Simulation summary

Experiment gives Sn (Fd-3m) a volume of 34.19 Å³/atom (diffraction).
Task: estimate the PET-OMAD-S (machine-learned potential) result for alpha-Sn (Fd-3m).
Answer: atomic volume 34.8 Å3/atom

Q: What does PBE+D3(BJ) give for LiCu2 (P6/mmm)?
A: The near-Fermi-level density of states (DOS, window half-width ≈ 0.2 eV) is 0.276 states/eV per atom and the average Fermi velocity is 9.986 10⁵ m/s.

Q: What does DFT (PBEsol) give for periclase (magnesium oxide) (-1% biaxial strain in the (111) plane)?
A: The strain-induced change in total energy is 2.563 meV/atom and the mean biaxial stress (tension positive) is -4.132 GPa.

As measured, Ge (Fd-3m) has a microindentation hardness of 800 kgf/mm² (single crystal), a longitudinal speed of sound of 5400 m/s, or 5.4 km/s and a transverse speed of sound of 3.1 km/s (293 K). As measured, Ge (cubic, Fd-3m) has a Poisson's ratio of 0.278.
Q: What does PET-OMAD-S (machine-learned potential) give for 4H-germanium (started as P63/mmc)?
A: The C44 is 36.48 GPa, the energy relative to the lonsdaleite phase is -2.37 meV/atom, the Poisson's ratio (Hill) is 0.232, the empirically estimated Vickers hardness is 6.141 GPa, the aggregate compressional wave velocity V_P is 4.693 km/s and the transverse sound velocity v_t of the polycrystalline aggregate is 2.772 km/s.